Simulation summary

## Si2CN4 (#41)
LDA results
direction-averaged optical dielectric constant: 3.555
polarization-averaged long-wavelength refractive index: 1.885

## PdCoNb4Ti6 (#139), +1.5% biaxial strain in the (110) plane
HSE06 results
mean atomic volume: 16.3 Å³ per atom

## Ge2PtSe5S (Cm)
LDA results
remark: doubtful: it includes the strain energy of another functional's geometry
formation enthalpy: -0.29 eV/atom

## Ag2SrSi2 (#139)
LDA (VWN) results
D(E) averaged from about 0.2 eV below to about 0.2 eV above EF: 0.299 states/eV per atom

## Al2In3Ta3 (#189)
GGA-PBEsol results
min. optical phonon freq. at Γ (imag. as negative): 56.08 cm^-1

## Na2HOBr (P21/m)
GGA-PBEsol results
VRH shear modulus G: 11.79 GPa
VRH Young's modulus: 30.77 GPa
largest normal-mode wavenumber at the simulation cell's Brillouin-zone center: 3610 cm^-1
Voigt-Reuss-Hill Poisson ratio ν_VRH: 0.305
longitudinal acoustic velocity (polycrystalline average): 3.822 km/s
transverse sound velocity vt of the polycrystalline aggregate: 2.025 km/s

## RuBaAs (#129), +2% biaxial strain in the (001) plane, other dimensions held
HSE06 results
min. optical phonon freq. at Γ (imag. as negative): 61.28 cm^-1

## Zr4SbC2As (#187)
PET-OMAD-S (machine-learned potential) results
mean atomic volume: 16.7 Å³ per atom

## AuRb2Cs2Br3 (#65)
r²SCAN results
formation enthalpy: -1.63 eV/atom

## BiTlSe3 (R3m)
r2SCAN+D3(BJ) results
remark: without LO-TO splitting
top zone-centre optical mode: 177 cm^-1

## Ga4Al2PAs5 (#25)
PET-MAD-S 1.6 (machine-learned potential) results
formation enthalpy: -0.51 eV/atom

## Zn3SeTe2 (P63mc)
evGW0@r2SCAN results
theoretical Eg^dir: 1.907 eV

## Ga2In3P3As2 (#160)
MACE-MPA-0 (machine-learned potential) results
bulk modulus: 62 GPa

## ZrCo2Si2 (I4/mmm)
r²SCAN results
D(E) averaged from about 0.2 eV below to about 0.2 eV above EF: 0.433 states/eV per atom
intraband plasma frequency ωp (isotropic average): 4.442 eV
ab-plane unscreened plasma frequency: 3.738 eV
ωp ∥ c: 5.590 eV
⟨ρλ⟩ (orientational average): 12.82 10⁻¹⁶ Ω m²
basal-plane ρλ: 16.79 10⁻¹⁶ Ω m²

## Ag2Pt5Pd (#10)
GGA-PBEsol results
longitudinal acoustic velocity (polycrystalline average): 4.229 km/s
transverse sound velocity vt of the polycrystalline aggregate: 1.918 km/s
Debye characteristic temperature from elastic data: 259.6 K

## Sn5PbTe6 (#12)
PBE0 results
mean atomic volume: 32.6 Å³ per atom

## Pt3NiCa2 (#166)
GGA-PBEsol results
mean atomic volume: 17.3 Å³ per atom

## In3AlZn2Y6 (#107)
r2SCAN+SOC results
D(E) averaged from about 0.4 eV below to about 0.4 eV above EF: 0.535 states/eV per atom

## ScSb3Ga4O12 (#3)
r²SCAN results
largest normal-mode wavenumber at the simulation cell's Brillouin-zone center: 787.9 cm^-1

## SnRu2Mn (#123)
GGA-PBEsol results
D(E) averaged from about 0.4 eV below to about 0.4 eV above EF: 0.493 states/eV per atom
spin polarisation in the vicinity of the Fermi level: 52.48 %
largest normal-mode wavenumber at the simulation cell's Brillouin-zone center: 289.2 cm^-1
max. atomic spin moment ms: 3.233 μB
measured: SnRu2Mn (Fm-3m): ordered moment = 3.4 μB (for Mn, 15 K, neutron powder diffraction)

## W2SiGe (#10)
GGA-PBEsol results
D(E) averaged from about 0.2 eV below to about 0.2 eV above EF: 0.652 states/eV per atom
⟨vF⟩: 6.692 10⁵ m/s
VRH shear modulus G: 69.03 GPa
VRH Young's modulus: 187.2 GPa
intraband plasma frequency ωp (isotropic average): 7.927 eV
⟨ρλ⟩ (orientational average): 6.060 10⁻¹⁶ Ω m²

## PtIrW2 (#47)
HSE06 results
remark: doubtful: it includes the strain energy of another functional's geometry
formation enthalpy: -0.28 eV/atom

## ZnHg2SeTe2 (#44), at 3 GPa
PBEsol+D3(BJ) results
mean atomic volume: 27.7 Å³ per atom

## rhombohedral bismuth telluride, at 1.5 GPa
LDA results
remark: doubtful: the gap is so narrow that the bands may be crossed or inverted
theoretical E_gap: 0.13 eV
measured: Bi2Te3 (rhombohedral, R-3m) at ambient pressure: band gap = 0.14 eV